Computed values

At the DFT-HSE06 level, MgBi2Ba3O9 [P63/mmc, no. 194] shows a calculated band gap of 3.0 eV. At the r2SCAN+rVV10 level, GaNaK2As2 [Ibam, no. 72] shows a calculated band gap of 1.4 eV. At the DFT-HSE06 level, ZnCdCu4Si2S8 [P-42m, no. 111] shows a calculated band gap of 2.4 eV. According to DFT-HSE06, spinel cadmium indate has a calculated band gap of 2.5 eV. According to DD-RSH-CAM with spin-orbit coupling, GaZnAgTe3 [C2221, no. 20] has a calculated band gap of 1.5 eV. At the r2SCAN+rVV10 level, Ba4Ti3O10 [Cmce] shows a calculated band gap of 3.0 eV. At the DFT-HSE06 level, CaMgGeO4 [Pnma] shows a calculated band gap of 5.6 eV. At the G0W0 with spin-orbit coupling level, MgZn2Te3 [Cc] shows a calculated band gap of 2.8 eV. At the HSEsol level, SnNd8Ag7Cs16Br48 [Fm-3m, no. 225] (remark: 4f levels left out) shows a calculated band gap of 0.0 eV. According to DFT-HSE06, ZnMg2Se2S [Cc, no. 9] has a calculated band gap of 3.5 eV. According to DFT-r2SCAN, TiScN2 [C2/m, no. 12] has a calculated band gap of 0.0 eV. According to r2SCAN+rVV10, rorisite (calcium fluorochloride) [P4/nmm, no. 129] has a calculated band gap of 6.2 eV. According to DFT-HSE06, Ta3GaO9 [C2/c, no. 15] has a calculated band gap of 5.5 eV. At the r2SCAN+rVV10 level, MgNa2Br4 [Pbam, no. 55] shows a calculated band gap of 4.7 eV. At the DFT-HSE06 level, perovskite potassium zinc fluoride shows a calculated band gap of 6.4 eV. According to DFT-HSE06, CaAs2S2F4 [I4/mmm] has a calculated band gap of 1.7 eV. According to evGW0, LaC2IO6 [C2/c, no. 15] has a calculated band gap of 6.2 eV. At the an optimally tuned hybrid with spin-orbit coupling level, CuTe2I [P21/c, no. 14] shows a calculated band gap of 1.4 eV. When it is measured, the optical gap is 1.2 eV (single crystal, 298 K, spectral reflectance). At the DFT-HSE06 level, cubic CsSnBr3 [Pm-3m] shows a calculated band gap of 0.7 eV. At the r2SCAN+rVV10 level, Pt2BiTe3 [P-3m1, no. 164] shows a calculated band gap of 0.0 eV. According to DFT-HSE06, ZnCaBaS3 [Pnma, no. 62] has a calculated band gap of 3.2 eV. According to DFT-HSE06, NpLi4O5 [I4/m, no. 87] has a calculated band gap of 4.2 eV. According to DFT-r2SCAN, GaPd5As [P4/mmm, no. 123] has a calculated band gap of 0.0 eV. At the DFT-HSE06 level, HgNa4O3 [C2/c, no. 15] shows a calculated band gap of 2.6 eV. At the HSE06+D3 level, YSbSe3 [P21/m] shows a calculated band gap of 1.2 eV. At the DFT-HSE06 level, SnSiTe3 [P-31m, no. 162] shows a calculated band gap of 0.0 eV. According to r2SCAN+rVV10, HfLa2Se5 [Pnma, no. 62] has a calculated band gap of 1.1 eV. According to DFT-r2SCAN, L10 AuCu [P4/mmm, no. 123] has a calculated band gap of 0.0 eV. According to DFT-HSE06, cobalt antimony sulfide [P213, no. 198] has a calculated band gap of 1.4 eV. When CoSbS (pararammelsbergite type, Pbca) is measured, the band gap is 0.5 eV (thermal gap, from data above 600 K, resistivity vs temperature). According to DFT-HSE06, In2SnBr6 [P-1] has a calculated band gap of 2.7 eV. At the r2SCAN+rVV10 level, Ga4Mn [Im-3m, no. 229] shows a calculated band gap of 0.0 eV. In the lab, Ga4Mn (Im-3m) shows a band gap of 0 eV (a metal, no gap). At the DFT-HSE06 level, ZnBe2S3 [Fdd2] shows a calculated band gap of 4.1 eV.